Calculated properties

Calculations on Ba₃SrCu₄O₈ (barium strontium copper oxide) in Cm (+1% biaxial strain parallel to (010)) with optPBE-vdW yield a mean in-plane stress, positive in tension of 1.561 GPa.

With PBEsol, we obtain for intermetallic FeCo₈ in I4/mmm (-2% [110] uniaxial strain) a net magnetic moment of 1.70 μB/atom.

Calculations on CrIrZn4 in C2/m with HSE06 (remark: not the ground state) yield a volume of 14.2 Å³/atom.

With HSE06, we obtain for rhombohedral BiFeO₃ in R3c (under biaxial strain of +2% in the (112̄0) plane, other dimensions fixed) a net magnetic moment of 0.00 μB/atom. Experimentally, BiFeO3 (perovskite) has a saturation moment per atom of 0.01 μB (in a saturating field, 5 K, weak ferromagnetism of canted antiferromagnet, epitaxial film, SQUID magnetometry).

With r2SCAN+D4, we obtain for 1T-SiTe2 in P-3m1 (-2.4% uniaxial strain along [1-100]) a density of states within about 0.2 eV of the Fermi level of 0.369 states/eV per atom, a mean Fermi velocity of 5.389 10⁵ m/s, an energy relative to the unstrained cell of 2.311 meV/atom and a uniaxial stress, positive in tension of -0.995 GPa.

Calculations on C₈H₇BrO₂ in P1̄ (+2% biaxial strain parallel to (001)) with PET-OMAD-S+D3(BJ) (machine-learned potential) yield a volume of 10.3 Å³/atom. Experimentally, unstrained C8H7BrO2 (P-1) has a volume of 10.70 Å³/atom (173 K, diffraction).

Calculations on Ba4Sb2S in I4/mmm with r2SCAN yield a formation energy of -1.51 eV/atom.

Calculations on intermetallic HfNi₂Zn in P4/mmm with r2SCAN yield a bulk modulus of 158 GPa.

Calculations on K2PdS2 in Immm with PBEsol yield an elastic Debye temperature of 270.3 K.

Calculations on intermetallic NbRh₂Fe in P4/mmm with PBEsol yield a calculated band gap of 0.00 eV.

With r2SCAN, we obtain for Pd2GeSi in P21 (on the lattice of Ni2GeSi) a density of states within about 0.2 eV of the Fermi level of 0.251 states/eV per atom.

Calculations on CsPbBr₃ (cesium lead bromide) in Cmcm (+2% [100] uniaxial strain) with rSCAN yield a calculated smallest direct gap of 3.201 eV.

With PBEsol, we obtain for Bi3O4I in P4/mmm a shear modulus (Hill average) of 35.80 GPa, a Young's modulus (Hill average) of 91.16 GPa, an elastic constant C11 of 145.2 GPa, an elastic constant C12 of 78.11 GPa and an elastic constant C13 of 34.89 GPa.

With HSE06, we obtain for Li₂PbPH in Cmcm (remark: doubtful: it includes the strain energy of another functional's geometry) a formation energy of -0.24 eV/atom.

With r2SCAN, we obtain for intermetallic BaSr₃Au₄Sn₄ in C2/m a calculated band gap of 0.00 eV.

With HSE06+D3, we obtain for hcp Ar in P63/mmc (remark: doubtful: two programs disagree under rVV10) a mean distance to the nearest neighbour of 3.918 Å, a lattice constant a of 3.918 Å, a lattice constant c of 6.399 Å and a shortest distance from Ar to another atom of 3.918 Å. Experimentally, Ar (P63/mmc) has a = 3.76, c = 6.141 Å (hcp, below -189.40 C).

With PBEsol, we obtain for ScCu2O4 in I41/a (on the lattice of GdCu2O4) a calculated band gap of 0.00 eV.

Calculations on C18H12N2Te2 in C2 with GLLB-SC yield a mean electron effective mass of 1.21 m_e.

With WC, we obtain for CaZrIrAl in F-43m a lowest optical phonon at the zone centre (negative if imaginary) of 136.2 cm⁻¹.

Calculations on ZrTi6Sn4 in R-3m (+2% biaxial strain in the (0001) plane, other dimensions held) with LDA yield a density of states within about 0.4 eV of the Fermi level of 1.137 states/eV per atom.

With mTASK, we obtain for OsSbP in Pmn2₁ a mean electron effective mass of 0.59 m_e.

Calculations on HgCd₃Se₄ (mercury cadmium selenide) in R3m with HSE06 yield a density of 6.079 g/cm³, a mean distance to the nearest neighbour of 2.664 Å, a lattice constant a of 4.354 Å, a lattice constant c of 42.61 Å and a mean distance from the Se site to its 4 nearest neighbours of 2.665 Å.

Calculations on LiCuVF6 in P312 with PBEsol yield a net magnetic moment of 0.11 μB/atom.

Calculations on intermetallic Pt₃AuPd₂Cu₆ in I4mm (+3% biaxial strain parallel to (100)) with PET-OMat-S (machine-learned potential) yield an energy relative to the unstrained cell of 12.37 meV/atom and a mean in-plane stress, positive in tension of 4.341 GPa.